DFT results

CaAc2ZrTe6 (space group P21/c, monoclinic), (11-2)-oriented surface by r2SCAN+rVV10 -> ionization potential (IP) 5.09 eV
Y2ThSiON4 (space group I4/mcm, tetragonal), (101)-oriented surface by r2SCAN -> ionization potential (IP) 4.79 eV
NaTaN2 (space group Pna21), (120) surface by r2SCAN+rVV10 -> ionization potential (IP) 4.46 eV
YZnWO5 (space group Pbam, orthorhombic), (100)-oriented surface by r2SCAN -> ionization potential (IP) 4.59 eV
rutile tin(IV) oxide, (110)-oriented surface by r2SCAN+rVV10 -> ionization potential (IP) 7.69 eV [measured: SnO2 (rutile, P42/mnm): ionisation energy 8.5 eV]
Mn2Cr5SbO12 (space group P-3m1, trigonal), (10-10)-oriented surface by r2SCAN -> ionization potential (IP) 4.88 eV
Ca3SiO (space group R-3m, rhombohedral), (11-20)-oriented surface by r2SCAN -> ionization potential (IP) 2.01 eV
FeO (space group C2/c), (111) surface by r2SCAN -> ionization potential (IP) 3.77 eV
barium aluminum niobate (space group P63mc, hexagonal), (11-20)-oriented surface by r2SCAN -> ionization potential (IP) 6.02 eV
layered perovskite KLaTiO4, (001)-oriented surface by r2SCAN -> ionization potential (IP) 3.97 eV
Li2FeAlO4 (space group C2221), (110) surface by r2SCAN -> ionization potential (IP) 5.55 eV
CaAg2V4O12 (space group P4/nbm, tetragonal), (111)-oriented surface by r2SCAN -> ionization potential (IP) 6.83 eV
Cs13LiMgGe16 (space group P21/c, monoclinic), (102)-oriented surface by r2SCAN -> ionization potential (IP) 1.68 eV
ScAsO3 (space group P6322, hexagonal), (0001)-oriented surface by r2SCAN+rVV10 -> ionization potential (IP) 6.15 eV
SiN (space group P63/mmc), (0001) surface by r2SCAN -> ionization potential (IP) 6.13 eV
ZnAlCrO4 (space group P4122, tetragonal), (001)-oriented surface by r2SCAN -> ionization potential (IP) 4.91 eV
In2TiNb12O33 (space group Cmmm, orthorhombic), (010)-oriented surface by r2SCAN -> ionization potential (IP) 6.03 eV
Ba9Pd6N2 (space group R-3, rhombohedral), (0001)-oriented surface by r2SCAN -> ionization potential (IP) 3.21 eV
ScInS2 (space group R-3m, rhombohedral), (0001)-oriented surface by r2SCAN+rVV10 -> ionization potential (IP) 4.70 eV
aluminium antimonate (space group P21212, orthorhombic), (011)-oriented surface by r2SCAN+rVV10 -> ionization potential (IP) 8.14 eV
Tl3AgI4 (space group Pmmn, orthorhombic), (011)-oriented surface by r2SCAN+rVV10 -> ionization potential (IP) 5.90 eV
ordered Li3Ba0.5Ca1.5PN4 (space group P-3m1, trigonal), (20-21)-oriented surface by r2SCAN -> ionization potential (IP) 2.79 eV
Ba2CdMnO4 (space group P3121, trigonal), (0001)-oriented surface by r2SCAN+U -> ionization potential (IP) 3.50 eV
boron monoxide (space group R-3m, rhombohedral), (0001)-oriented surface by r2SCAN+rVV10 -> ionization potential (IP) 6.72 eV